Computed values

Task: estimate the HSE06 result for CrVO4-type GaPO4 (Cmcm).
Answer: calculated E_gap 5.33 eV
Measurements on GaPO4 (P3121) find a band gap of 7.1 eV.

Task: estimate the r2SCAN result for rhombohedral AuLaO2 (R-3m).
Answer: calculated E_gap 2.88 eV